DFT results

Crystal, Symmetry, Case, Functional, Remark, Highest zone-center phonon frequency [cm⁻¹], experiment
Mg2LaZn4, "I4/mmm, tetragonal", -, PET-OMAD-S (machine-learned potential), without LO-TO splitting, 358, -
Ta2Pd, Fmmm, -, vdW-DF3-opt1, without LO-TO splitting, 175, -
lanthanum aluminum germanide, "P-6m2, hexagonal", -, r²SCAN, without LO-TO splitting, 353, "LaAlGe (body-centred tetragonal, I41md): highest zone-centre phonon 353 cm⁻¹ (single crystal, 300 K, polarised Raman)"
Co2AlGe2, P-3m1, -1% biaxial strain in the (0001) plane, r²SCAN, without LO-TO splitting, 373, -
Ba4SbTe2Cl, I4/mmm, -, vdW-DF-cx, without LO-TO splitting, 119, -
Ti3N, "R-3c, rhombohedral", -, MACE-MPA-0 (machine-learned potential), without LO-TO splitting, 521, -
Cd2YSi2, I4/mmm, -, PET-MAD-S 1.6 (machine-learned potential), without LO-TO splitting, 430, -
CaGeSe2, "Pm, monoclinic", -, MACE-MPA-0 (machine-learned potential), without LO-TO splitting, 188, -
LaNaS2, "R3m, rhombohedral", -, GGA-PBEsol, without LO-TO splitting, 248, -
Al7As2Sb5, "R3m, rhombohedral", -, PET-OMAD-S (machine-learned potential), without LO-TO splitting, 351, -
ordered AlAs0.5Sb0.5, "R-3m, rhombohedral", -, GGA-PBEsol, without LO-TO splitting, 297, -
Ca4Po3Te, "Pm-3m, cubic", +2.4% biaxial strain in the (001) plane, r²SCAN, without LO-TO splitting, 166, -
Cd2Mg3ZnO6, P1, -, r²SCAN, without LO-TO splitting, 561, -
RuCuP, "F-43m, cubic", -, HSE, without LO-TO splitting, 360, -
MgBe2P2, P-3m1, -, GGA-PBEsol, without LO-TO splitting, 527, -
MgNiP, P4/nmm, -, PET-OMat-S (machine-learned potential), without LO-TO splitting, 335, -